Q: What does GGA-PBEsol give for tetragonal Rb2Mg2SbBi (No. 99)?
A: The Debye temperature derived from elastic moduli is 174.7 K.

Q: What does GGA-PBEsol give for orthorhombic Cd2Hg2ZnS5 (No. 44)?
A: The Debye temperature derived from elastic moduli is 209.0 K.

Q: What does GGA-PBEsol give for tetragonal Zn5In2S8 (No. 119)?
A: The Debye temperature derived from elastic moduli is 305.5 K.

Q: What does GGA-PBEsol give for triclinic Ag2Zn2AlGaSe6 (No. 1)?
A: The Debye temperature derived from elastic moduli is 233.6 K.

Task: estimate the LDA result for monoclinic Cs2TlInI4 (No. 10).
Answer: Debye temperature derived from elastic moduli 106.8 K

Q: What does GGA-PBEsol give for monoclinic Sr2LuAsO6 (No. 12)?
A: The Debye temperature derived from elastic moduli is 404.3 K.

Q: What does MEAM (force field) give for monoclinic MnCo2Ni2 (No. 12)?
A: The Debye temperature derived from elastic moduli is 433.5 K.

Task: estimate the LDA result for orthorhombic Sc2InYN4 (No. 65).
Answer: Debye temperature derived from elastic moduli 658.0 K

Task: estimate the LDA result for ZnAlBS4 (I-4).
Answer: Debye temperature derived from elastic moduli 436.1 K

Q: What does GGA-PBEsol give for Rb2Mg2PSb (P4mm)?
A: The Debye temperature derived from elastic moduli is 231.2 K.

Q: What does GGA-PBEsol give for orthorhombic Cs2Pd3Se4 (No. 69)?
A: The Debye temperature derived from elastic moduli is 134.9 K.

Task: estimate the SevenNet-0+D3(BJ) (machine-learned potential) result for monoclinic Ca4PBiBrCl (No. 10).
Answer: Debye temperature derived from elastic moduli 200.5 K

Q: What does r²SCAN give for CsKZrF6 (P312)?
A: The Debye temperature derived from elastic moduli is 171.2 K.

Task: estimate the HSE result for trigonal Ga2Al2N3P (No. 156).
Answer: Debye temperature derived from elastic moduli 643.2 K

Task: estimate the GGA-PBEsol result for V2AlC (R-3m).
Answer: Debye temperature derived from elastic moduli 571.9 K
Experimentally, V2AlC (P63/mmc) has a Debye temperature of 658 K (polycrystal, calorimetric, low-temperature heat capacity).

Task: estimate the WC result for tetragonal TaPt (No. 123).
Answer: Debye temperature derived from elastic moduli 334.4 K

Q: What does GFN1-xTB (tight binding) give for In4Al2NP5 (Pm)?
A: The Debye temperature derived from elastic moduli is 300.6 K.

Q: What does GGA-PBEsol give for rhombohedral In2Al2PSb3 (No. 160)?
A: The Debye temperature derived from elastic moduli is 241.9 K.

Q: What does HSE give for rhombohedral In2C3N6 (No. 155)?
A: The Debye temperature derived from elastic moduli is 380.8 K.

Task: estimate the Stillinger-Weber (force field) result for monoclinic HgCd3SSe3 (No. 8).
Answer: Debye temperature derived from elastic moduli 241.8 K

Task: estimate the GGA-PBEsol result for tetragonal CuNbAl2 (No. 123).
Answer: Debye temperature derived from elastic moduli 529.7 K

Task: estimate the GGA-PBEsol result for AgZnInS3 (Cm).
Answer: Debye temperature derived from elastic moduli 249.3 K

Task: estimate the MACE-MPA-0 (machine-learned potential) result for tetragonal Li5AgIn2Al4Se12 (No. 82).
Answer: Debye temperature derived from elastic moduli 237.0 K

Task: estimate the PET-OMat-S (machine-learned potential) result for trigonal Hg2SSe (No. 156).
Answer: Debye temperature derived from elastic moduli 154.0 K

Task: estimate the GFN1-xTB (tight binding) result for orthorhombic In2Ga3BP6 (No. 25).
Answer: Debye temperature derived from elastic moduli 353.9 K

Task: estimate the PBEsol+D3(BJ) result for trigonal Zn4SSeTe2 (No. 156).
Answer: Debye temperature derived from elastic moduli 241.2 K

Q: What does GGA-PBEsol give for monoclinic YScIn2N4 (No. 10)?
A: The Debye temperature derived from elastic moduli is 536.5 K.

Task: estimate the GGA-PBEsol result for rhombohedral NaIrSSe (No. 160).
Answer: Debye temperature derived from elastic moduli 237.7 K

Q: What does HSE give for tetragonal BaYPt2 (No. 123)?
A: The Debye temperature derived from elastic moduli is 184.8 K.

Q: What does SevenNet-0+D3(BJ) (machine-learned potential) give for orthorhombic Li2CdSiS2Te2 (No. 42)?
A: The Debye temperature derived from elastic moduli is 150.9 K.

Task: estimate the LDA result for beta-RbSiH3.
Answer: Debye temperature derived from elastic moduli 252.0 K

Q: What does GGA-PBEsol give for orthorhombic Ti5Cu (No. 65)?
A: The Debye temperature derived from elastic moduli is 329.9 K.